## β-Cr2N [P-31m], at 16 GPa
PBEsol results
mean atomic volume: 8.9 A^3/atom
experimental value: Cr2N (P-31m) at ambient pressure: volume = 9.97 Å³/atom (diffraction)

## Ca2LaInS4 [P2/m, No. 10]
rev-vdW-DF2 results
calculated energy gap: 0.00 eV

## NiFe [P42/mmc, No. 131], relaxed from Pmmm
r2SCAN+rVV10 results
D(E) averaged from about 0.2 eV below to about 0.2 eV above E_F: 0.551 states/eV per atom
spin polarization near the Fermi level: -50.09 %
largest on-site spin moment: 3.021 μ_B
experimental value: NiFe (alloy, Fm-3m): ordered moment = 2.6 μB (for Fe, neutron diffuse scattering)

## B2 RuAl [Pm-3m, No. 221]
LAK results
D(E) averaged from about 0.2 eV below to about 0.2 eV above E_F: 0.774 states/eV per atom
mean magnitude of the group velocity on the Fermi surface: 5.698 10⁵ m/s

## NbMo2O8 [P-3m1, No. 164]
SCAN results
D(E) averaged from about 0.4 eV below to about 0.4 eV above E_F: 0.281 states/eV per atom

## Ac2OH4 [R-3m]
PBEsol results
static dielectric constant ε_0: 22.8

## hexagonal SrNiO3, -1.5% uniaxial strain parallel to [1-100]
HSE06 results
lattice parameter along the a axis: 5.331 Å
c lattice constant: 4.739 Å
volumetric mass density: 5.478 g/cc
average nearest-neighbor distance ⟨d_NN⟩: 2.008 Å
minimum first-shell coordination distance d_min of Sr: 2.659 Å
first-shell Sr bond distance (max.): 2.913 Å
experimental value: unstrained SrNiO3 (P63/mmc): a = 5.354, c = 4.856 Å (powder X-ray diffraction)

## CaSc2O4 [Pnma, No. 62], +1.5% uniaxial strain parallel to [010]
rigid-ion Morse (force field) results
mean atomic volume: 11.9 A^3/atom
experimental value: unstrained CaSc2O4 (Pnma): volume = 12.20 Å³/atom (diffraction)

## SrTiP2O8 [P-3m1, No. 164]
LDA+U results
remark: doubtful
m_h* (harmonic average over directions): 3.225 m₀

## Rh5Ge [C2/m], at 9 GPa
r2SCAN results
mean atomic volume: 13.4 A^3/atom

## Al5GaP5As [Pmm2]
HSE06 results
calculated direct band gap: 2.168 eV
m_h* (harmonic average over directions): 0.322 m₀

## BaZn2As2 [P-3m1, No. 164], ε_biax = -2% in the (0001) plane
LDA results
mean atomic volume: 22.2 A^3/atom
experimental value: unstrained BaZn2As2 (Pnma): volume = 23.19 Å³/atom (diffraction)

## Rb2InGaAs2O [Cm], at 3 GPa
GLLB-SC results
remark: doubtful
m_h* (harmonic average over directions): 0.464 m₀

## InGa3PSb3 [Amm2], -3% biaxial strain in the (100) plane
r2SCAN results
calculated energy gap: 0.15 eV

## La5LuSb6 [C2/m, No. 12]
PBEsol results
D(E) averaged from about 0.4 eV below to about 0.4 eV above E_F: 0.211 states/eV per atom

## RhIn2 [I4/mcm, No. 140]
LDA results
remark: doubtful: it includes the strain energy of another functional's geometry
E_f: -0.34 eV/atom

## La2AsBi [P4/mmm, No. 123]
r2SCAN results
bulk modulus: 59 GPa

## hexagonal MoP, applied [11-20]–[0001] shear of +3.6%
r2SCAN results
average nearest-neighbor distance ⟨d_NN⟩: 2.417 Å
minimum first-shell coordination distance d_min of Mo: 2.417 Å
first-shell Mo bond distance (max.): 2.492 Å

## vacancy-ordered double perovskite Cs2PtCl6 [Fm-3m], +1.6% uniaxial strain along [110]
GW (G₀W₀@r2SCAN) results
calculated energy gap: 4.56 eV
experimental value: unstrained Cs2PtCl6 (Fm-3m): optical gap = 2.16 eV (powder)

## V3C [Pnma, No. 62]
PET-OMat-S (machine-learned potential) results
E_f: -0.33 eV/atom

## AlAsO4 [Cmcm, No. 63]
sX-LDA results
calculated energy gap: 4.98 eV

## PtCo3Al4 [P4/mmm]
PET-OMat-S (machine-learned potential) results
lowest ω_opt(Γ) (< 0 if imaginary): 65.31 cm^-1

## B4BiAsSb2 [Amm2, No. 38], ε_biax = +0.8% in the (001) plane
PBEsol results
median optical transition energy: 4.456 eV
strain energy: 1.322 meV atom⁻¹
average in-plane stress (σ_xx + σ_yy)/2 (tensile > 0): 1.677 GPa

## Mg2Ti4CN [P-3m1, No. 164], -2% uniaxial strain parallel to [0001]
PET-OMAD-S (machine-learned potential) results
mean atomic volume: 14.4 A^3/atom